DFT results

ordered Sn₀.₅Ge₀.₅ [C2/m, no. 12], at 2 GPa by HSE12 (remark: doubtful) -> computed minimum direct band gap 0.442 eV
Ag₂CdSiS₄ [Pmn2₁, no. 31] by DD-PBE0 -> computed minimum direct band gap 2.356 eV [measured: band gap 2.56 eV (powder, diffuse reflectance)]
K2HgSiSe4 [I-42m], +1.2% uniaxial strain along [001] by PBEsol -> computed minimum direct band gap 1.911 eV
Pb₂Zn₂Se₃Te [R3m, no. 160], on the lattice of Cd2Zn2Se3Te by M06-SX -> computed minimum direct band gap 1.478 eV
wurtzite SiC, -4.5% uniaxial strain along [0001] by HSE06 -> computed minimum direct band gap 4.758 eV [measured: unstrained SiC (3C, F-43m): smallest direct gap 6.0 eV (298 K)]
Al₅PAsSb₃ [Imm2, no. 44], at 1 GPa by PBEsol+D3(BJ) -> computed minimum direct band gap 0.886 eV
In₃BP₄ [P-4m2, no. 115] by HSE06 -> computed minimum direct band gap 0.983 eV
PbMgSSe [P-4m2, no. 115], on the lattice of CdMgSSe by r²SCAN -> computed minimum direct band gap 0.394 eV
ZnO [P3m1, no. 156], +2.4% biaxial strain in the (0001) plane by DD-RSH-CAM -> computed minimum direct band gap 3.683 eV [measured: unstrained ZnO (wurtzite, P63mc): band gap 3.37 eV]
As4SiS8 [F-43m], at 1 GPa by PBEsol+D3 -> computed minimum direct band gap 1.707 eV
Ga₂S₂Te [Cc, no. 9], +3% uniaxial strain along [100] by evGW0@PBEsol -> computed minimum direct band gap 2.978 eV
ZrS2 [P63mc], +2% uniaxial strain along [11-20] by HISS -> computed minimum direct band gap 2.856 eV
PbSnTe2 [R3m] by optB88-vdW -> computed minimum direct band gap 1.067 eV
InAsSSe₃ [P1, no. 1] by evGW0@r2SCAN -> computed minimum direct band gap 2.408 eV
Ba₃MoO₆ [C2/m, no. 12], +2% biaxial strain in the (010) plane by PBE0+SOC -> computed minimum direct band gap 4.378 eV
Ga₃NP₂ [C222, no. 21] by TM -> computed minimum direct band gap 0.223 eV